Calculated properties

We ran DFT-r2SCAN on SrCaSb2N2 (Pm) and found that its volume is 22.5 Å³ per atom.
When InB3Sb4 (Cm) is calculated with PET-OMat-S (machine-learned potential), the volume is 22.1 Å³ per atom.
We ran MS0 on AlAu2CaGa (I-4m2, #119) and found that its volume is 20.0 Å³ per atom.
We ran AM05 on FSeY (P63/mmc, #194) and found that its volume is 17.9 Å³ per atom. Experiment gives FSeY (Pnma) a volume of 21.28 Å³/atom (diffraction).
We ran DFT (LDA) on Al2As2BiIn (Pm, #6) and found that its volume is 26.5 Å³ per atom.
We ran PET-OMat-S (machine-learned potential) on Al3BaIn (F222, #22) and found that its volume is 25.5 Å³ per atom.
We ran DFT-PBEsol on chalcopyrite CuInSe2 (I-42d) (+0.8% uniaxial strain along [110]) and found that its volume is 24.1 Å³ per atom. In experiments on unstrained CuInSe2 (I-42d), the volume is 24.26 Å³/atom (diffraction).
When In2Se (R-3m, #166) is calculated with BLYP, the volume is 37.2 Å³ per atom.
When AlAsGa4N4 (I-4m2, #119) is calculated with r²SCAN+SOC, the volume is 13.0 Å³ per atom.
We ran DFT-PBEsol on AgF2Na (P21/m, #11) (+2% [100] uniaxial strain) and found that its volume is 13.3 Å³ per atom.
When AgLa (Cmcm, #63) is calculated with optB88-vdW, the volume is 28.5 Å³ per atom. In the lab, AgLa (Pm-3m) shows a volume of 26.58 Å³/atom (diffraction).
We ran DFT-PBEsol on Al2Si2AsP (Cm) and found that its volume is 21.2 Å³ per atom.
We ran HSE06+D3 on γ-BrH4N (+1.5% [100] uniaxial strain) and found that its volume is 11.3 Å³ per atom. When unstrained BrH4N (P4/nmm) is measured, the volume is 11.70 Å³/atom (diffraction).
We ran r²SCAN+D3(BJ)-ATM on CaCl8Sr3 (I4/mmm, #139) and found that its volume is 27.3 Å³ per atom.
When Ba8CdZn3 (C2/m, #12) is calculated with HISS, the volume is 45.8 Å³ per atom.
When Al5CoMo (P4/mmm, #123) is calculated with optB88-vdW, the volume is 15.3 Å³ per atom.
We ran HSE03 on Co2PdSn4 (R-3m, #166) (+2.25% (0001) biaxial strain) and found that its volume is 19.1 Å³ per atom.
When CdMgS2 (R3m, #160) is calculated with PBEsol+D3(BJ), the volume is 23.3 Å³ per atom.
We ran DFT-r2SCAN on As4Ca2Cs4MgZn (I-42m, #121) and found that its volume is 33.2 Å³ per atom.
When Sc2SnAs (R-3m) is calculated with DFT (LDA), the volume is 21.2 Å³ per atom.
When Co5Nb2Rh (I4/mmm, #139) is calculated with DFT-r2SCAN, the volume is 12.2 Å³ per atom.
When AsLaP4Sc4 (Imm2, #44) is calculated with DFT-HSE06, the volume is 20.9 Å³ per atom.
When wurtzite InP is calculated with GFN1-xTB (tight binding), the volume is 26.7 Å³ per atom. As measured, InP (F-43m) has a volume of 25.03 Å³/atom (diffraction).
When In4Ga2Sb3As3 (P3m1) is calculated with DFT (LDA), the volume is 28.8 Å³ per atom.
We ran SCAN on AlBAsSb (Pmm2) (+1% biaxial strain in the (001) plane) and found that its volume is 21.0 Å³ per atom.
We ran DFT-HSE06 on AuInO4Ra2 (P4/mmm, #123) (+1.5% (110) biaxial strain) and found that its volume is 19.4 Å³ per atom.
We ran DFT-PBEsol on As2EuMg2 (P-3m1, #164) (-0.5% (0001) biaxial strain) and found that its volume is 23.2 Å³ per atom.
We ran DFT-PBEsol on MgCd3S4 (P-43m) and found that its volume is 24.2 Å³ per atom.
When Al2AuNiTi2 (P-6m2, #187) is calculated with PET-OMat-S (machine-learned potential), the volume is 15.3 Å³ per atom.
We ran DFT-PBEsol on BrCaI2K (P1, #1) and found that its volume is 40.8 Å³ per atom.
When CeIrPt (Imma, #74) is calculated with DFT (LDA), the volume is 17.7 Å³ per atom.
When BiCsNa2 (Fm-3m, #225) is calculated with SCAN, the volume is 34.3 Å³ per atom.